First-principles data

[Hartree-Fock] Sc4P3Bi (space group Pm-3m): cell volume per atom = 23 Å3/atom
[AM05] rutile SnO2 (space group P42/mnm), -3% biaxial strain in the (100) plane: cell volume per atom = 12 Å3/atom; vs experiment: unstrained SnO2 (P42/mnm): volume = 11.91 Å³/atom (diffraction)
[HSE] In3AlGa2P3Sb3 (space group P31m), P31m order with 67% unlike pairs: cell volume per atom = 27 Å3/atom
[SCAN+rVV10] Li2HfF6 (space group P-31m): cell volume per atom = 10 Å3/atom; vs experiment: volume = 11.06 Å³/atom (293 K, diffraction)
[GGA-PBEsol] YTaN₂ (space group P6₃/mmc): cell volume per atom = 12 Å3/atom
[HSE06+D3(BJ)] ordered PtS₁.₅Te₀.₅ (space group P3m1) (remark: doubtful: it relaxed to a cell whose proportions differ from the given one's by over 8%): cell volume per atom = 18 Å3/atom
[r²SCAN] Fe2NiIrGe8 (space group Immm): cell volume per atom = 18 Å3/atom
[MACE-MPA-0+D3(BJ) (machine-learned potential)] C₅H₄N₂S₂ (space group P2₁/m): cell volume per atom = 13 Å3/atom
[LDA] TaMnCo2 (space group P4/mmm), spins parallel: cell volume per atom = 12 Å3/atom
[PET-OMat-S (machine-learned potential)] Nb8Fe (space group I4/mmm): cell volume per atom = 17 Å3/atom
[r2SCAN+D3(BJ)] C₂H₂N₄O₁₂ (space group P2₁/c), ε_biax = -2.4% in the (010) plane: cell volume per atom = 11 Å3/atom; vs experiment: unstrained C2H2N4O12 (P21/c): volume = 11.43 Å³/atom (173 K, diffraction)
[r²SCAN] MgCd₆ZnS₈ (space group P4̄2m), under 1 GPa pressure: cell volume per atom = 24 Å3/atom
[r²SCAN] Ir₃CuAl₆ (space group P3m1), ε_biax = +2% in the (0001) plane: cell volume per atom = 16 Å3/atom
[rVV10] C₁₂Cl₈N₄S₂ (space group C2/m), under 2 GPa pressure: cell volume per atom = 15 Å3/atom
[GGA-PBEsol] BaMgCu₂P₂ (space group P3̄m1), ε_biax = -3% in the (101̄0) plane: cell volume per atom = 18 Å3/atom
[PBEsol+U] Zn₂Hg₂SSe₃ (space group P3m1), ε_biax = +1.6% in the (0001) plane: cell volume per atom = 25 Å3/atom